Crystal & Space group & Functional & Remark & Result & experiment \\
\hline
ScIr2O6 & P42/mnm & DFT (r2SCAN) & the magnetic order is undecided & largest atomic moment 0.20 μB; magnetisation 0.00 T; size of the spin polarisation at Fermi level 0.00 %; lead of parallel spins over the best other order -2 meV per magnetic atom & - \\
KCo$_2$Se$_2$ & I4/mmm & DFT-PBEsol & - & largest atomic moment 0.81 μB; magnetisation 0.23 T; size of the spin polarisation at Fermi level 33 %; lead of parallel spins over the best other order 6 meV per magnetic atom & ordered moment = 0.6 μB (for Co, give or take 0.1, at 3.5 K, by neutron diffraction, on a powder) \\
LuMn$_5$Al$_7$ & Imm2 & DFT (r2SCAN) & - & largest atomic moment 3.40 μB; magnetisation 0.00 T; size of the spin polarisation at Fermi level 0.00 %; lead of parallel spins over the best other order -81 meV per magnetic atom & - \\
Hf6CoGa2 & P-62m & DFT (r2SCAN) & the magnetic order is undecided & largest atomic moment 0.08 μB; magnetisation 0.02 T; size of the spin polarisation at Fermi level 13 % & - \\
ScMoO2 & C2/c & r2SCAN+U & - & largest atomic moment 2.13 μB; magnetisation 0.00 T; lead of parallel spins over the best other order -567 meV per magnetic atom & - \\
Fe$_{11}$Si$_5$ & Pm$\bar{3}$m & DFT (r2SCAN) & the magnetic order is undecided & largest atomic moment 2.81 μB; magnetisation 1.09 T; size of the spin polarisation at Fermi level 39 %; lead of parallel spins over the best other order 15 meV per magnetic atom & - \\
HfMn & Fd$\bar{3}$m & DFT (r2SCAN) & - & largest atomic moment 3.19 μB; magnetisation 0.00 T; size of the spin polarisation at Fermi level 2 % & - \\
Mn$_2$Pt$_5$Ga & Cmmm & DFT (r2SCAN) & - & largest atomic moment 4.11 μB; magnetisation 0.91 T; size of the spin polarisation at Fermi level 34 %; lead of parallel spins over the best other order 8.3 meV per magnetic atom & - \\